{"formula": "SnSi7C8", "sg": "P3m1", "xc": "PET-MAD-S 1.6 (machine-learned potential)", "stiffness matrix element C44 [GPa]": 130.3, "polycrystalline Poisson's ratio ν (Hill average)": 0.187, "calculated Vickers hardness (empirical relation) [GPa]": 23.51, "aggregate compressional wave velocity VP [km s⁻¹]": 10.24, "transverse sound velocity vt of the polycrystalline aggregate [km s⁻¹]": 6.351, "Debye characteristic temperature from elastic data [K]": 935.6}
{"formula": "rock-salt HgS", "sg": "Fm-3m", "xc": "DFT (PBE)", "stiffness matrix element C44 [GPa]": 22.92, "polycrystalline Poisson's ratio ν (Hill average)": 0.391, "aggregate compressional wave velocity VP [km s⁻¹]": 3.139, "transverse sound velocity vt of the polycrystalline aggregate [km s⁻¹]": 1.329, "Debye characteristic temperature from elastic data [K]": 160.4, "lab value": "HgS (cinnabar, P3121): longitudinal speed of sound 2.4 km/s, transverse speed of sound 1.27 km/s; HgS (phase not stated): Debye temperature 152 K (calorimetric, extrapolated to 0 K)"}
{"formula": "Hg2SSe", "sg": "P-4m2", "xc": "DFT (PBEsol)", "stiffness matrix element C44 [GPa]": 20.91, "polycrystalline Poisson's ratio ν (Hill average)": 0.381, "aggregate compressional wave velocity VP [km s⁻¹]": 3.093, "transverse sound velocity vt of the polycrystalline aggregate [km s⁻¹]": 1.355, "Debye characteristic temperature from elastic data [K]": 151.3}
{"formula": "Zn2HgCdSe4", "sg": "P3m1", "xc": "Stillinger-Weber (force field)", "stiffness matrix element C44 [GPa]": 21.46}
{"formula": "Sn6CuAu2In3", "sg": "P-3m1", "xc": "PET-OMat-S (machine-learned potential)", "stiffness matrix element C44 [GPa]": 11.20, "polycrystalline Poisson's ratio ν (Hill average)": 0.376, "aggregate compressional wave velocity VP [km s⁻¹]": 2.332, "transverse sound velocity vt of the polycrystalline aggregate [km s⁻¹]": 1.039, "Debye characteristic temperature from elastic data [K]": 116.0}
{"formula": "α-cristobalite silica", "xc": "DFT-LDA", "stiffness matrix element C44 [GPa]": 70.00, "lab value": "C44 67.2 GPa (Brillouin scattering)"}
{"formula": "AlTa", "sg": "P4/mmm", "xc": "SevenNet-0 (machine-learned potential)", "stiffness matrix element C44 [GPa]": 73.13, "polycrystalline Poisson's ratio ν (Hill average)": 0.410, "aggregate compressional wave velocity VP [km s⁻¹]": 4.725, "transverse sound velocity vt of the polycrystalline aggregate [km s⁻¹]": 1.841, "Debye characteristic temperature from elastic data [K]": 243.2}
{"formula": "Ga2AuAgO4", "sg": "P-6m2", "xc": "DFT (PBEsol)", "stiffness matrix element C44 [GPa]": 21.04}
{"formula": "TiLi8O6", "sg": "P63cm", "xc": "PET-OMat-S (machine-learned potential)", "stiffness matrix element C44 [GPa]": 57.60, "polycrystalline Poisson's ratio ν (Hill average)": 0.228, "aggregate compressional wave velocity VP [km s⁻¹]": 7.756, "transverse sound velocity vt of the polycrystalline aggregate [km s⁻¹]": 4.601, "Debye characteristic temperature from elastic data [K]": 710.3}
{"formula": "Y3NTe3", "sg": "P-62m", "xc": "PET-OMat-S (machine-learned potential)", "stiffness matrix element C44 [GPa]": 13.01}
{"formula": "Sr3AsCl3", "sg": "Pm-3m", "xc": "DFT (PBEsol)", "stiffness matrix element C44 [GPa]": 15.35, "polycrystalline Poisson's ratio ν (Hill average)": 0.237, "aggregate compressional wave velocity VP [km s⁻¹]": 4.380, "transverse sound velocity vt of the polycrystalline aggregate [km s⁻¹]": 2.570, "Debye characteristic temperature from elastic data [K]": 269.7}
{"formula": "CrW2O9", "sg": "P-3m1", "xc": "PET-OMAD-S (machine-learned potential)", "stiffness matrix element C44 [GPa]": 148.7, "polycrystalline Poisson's ratio ν (Hill average)": 0.299, "aggregate compressional wave velocity VP [km s⁻¹]": 7.761, "transverse sound velocity vt of the polycrystalline aggregate [km s⁻¹]": 4.155, "Debye characteristic temperature from elastic data [K]": 587.9}
{"formula": "HgAgN", "sg": "P-6m2", "xc": "SevenNet-l3i5 (machine-learned potential)", "remark": "doubtful: the cell is unstable against strain in DFT", "stiffness matrix element C44 [GPa]": 11.47}
{"formula": "cuprite (cuprous oxide)", "xc": "DFT (PBEsol)", "stiffness matrix element C44 [GPa]": 4.09, "polycrystalline Poisson's ratio ν (Hill average)": 0.479, "aggregate compressional wave velocity VP [km s⁻¹]": 4.682, "Debye characteristic temperature from elastic data [K]": 137.7, "lab value": "C44 10.9 GPa (4 K, ultrasonic pulse echo), Poisson's ratio 0.455 (Cu2O type, Hill average from single-crystal elastic constants, ultrasonic pulse), longitudinal speed of sound 4.5 km/s (single crystal), Debye temperature 182 K (298 K, from Debye-Waller factor, using heavy-atom mass only, X-ray diffraction)"}
{"formula": "CuZnO2", "sg": "P3m1", "xc": "MACE-MPA-0 (machine-learned potential)", "stiffness matrix element C44 [GPa]": 20.03, "polycrystalline Poisson's ratio ν (Hill average)": 0.411, "aggregate compressional wave velocity VP [km s⁻¹]": 5.350, "transverse sound velocity vt of the polycrystalline aggregate [km s⁻¹]": 2.082, "Debye characteristic temperature from elastic data [K]": 306.5}
{"formula": "Co3FeSi4", "sg": "R3", "xc": "SevenNet-l3i5 (machine-learned potential)", "stiffness matrix element C44 [GPa]": 68.61}
{"formula": "Ga2TeSe", "sg": "P3m1", "xc": "PET-OMAD-S+D3(BJ) (machine-learned potential)", "stiffness matrix element C44 [GPa]": 15.53, "polycrystalline Poisson's ratio ν (Hill average)": 0.246}
{"formula": "FeCrN2", "sg": "P-4m2", "xc": "PET-OMat-S (machine-learned potential)", "stiffness matrix element C44 [GPa]": 54.87, "polycrystalline Poisson's ratio ν (Hill average)": 0.396, "aggregate compressional wave velocity VP [km s⁻¹]": 6.726, "transverse sound velocity vt of the polycrystalline aggregate [km s⁻¹]": 2.791, "Debye characteristic temperature from elastic data [K]": 437.6}
{"formula": "MoAsBr", "sg": "R3m", "xc": "PET-MAD-S 1.6+D3(BJ) (machine-learned potential)", "stiffness matrix element C44 [GPa]": 9.30, "polycrystalline Poisson's ratio ν (Hill average)": 0.304}
{"formula": "Ti3Si3N8", "sg": "P-6", "xc": "PET-OMAD-S+D3(BJ) (machine-learned potential)", "stiffness matrix element C44 [GPa]": 44.02, "polycrystalline Poisson's ratio ν (Hill average)": 0.377, "aggregate compressional wave velocity VP [km s⁻¹]": 8.401, "transverse sound velocity vt of the polycrystalline aggregate [km s⁻¹]": 3.733, "Debye characteristic temperature from elastic data [K]": 550.1}
{"formula": "BaSbPO2", "sg": "P4/mmm", "xc": "MACE-MPA-0 (machine-learned potential)", "stiffness matrix element C44 [GPa]": 17.85, "polycrystalline Poisson's ratio ν (Hill average)": 0.281, "aggregate compressional wave velocity VP [km s⁻¹]": 4.615, "transverse sound velocity vt of the polycrystalline aggregate [km s⁻¹]": 2.545, "Debye characteristic temperature from elastic data [K]": 312.8}
{"formula": "TaNbGe2", "sg": "R-3m", "xc": "MACE-MPA-0 (machine-learned potential)", "stiffness matrix element C44 [GPa]": 106.1, "polycrystalline Poisson's ratio ν (Hill average)": 0.329, "aggregate compressional wave velocity VP [km s⁻¹]": 4.746, "transverse sound velocity vt of the polycrystalline aggregate [km s⁻¹]": 2.395, "Debye characteristic temperature from elastic data [K]": 305.8}
{"formula": "SnGeS2", "sg": "P4/mmm", "xc": "DFT-LDA", "stiffness matrix element C44 [GPa]": 24.98, "polycrystalline Poisson's ratio ν (Hill average)": 0.241, "aggregate compressional wave velocity VP [km s⁻¹]": 4.947, "transverse sound velocity vt of the polycrystalline aggregate [km s⁻¹]": 2.889, "Debye characteristic temperature from elastic data [K]": 344.3}
{"formula": "GaB2N2P", "sg": "P3m1", "xc": "PET-OMAD-S (machine-learned potential)", "stiffness matrix element C44 [GPa]": 124.8, "polycrystalline Poisson's ratio ν (Hill average)": 0.268, "calculated Vickers hardness (empirical relation) [GPa]": 16.79, "aggregate compressional wave velocity VP [km s⁻¹]": 9.036, "transverse sound velocity vt of the polycrystalline aggregate [km s⁻¹]": 5.085, "Debye characteristic temperature from elastic data [K]": 790.5}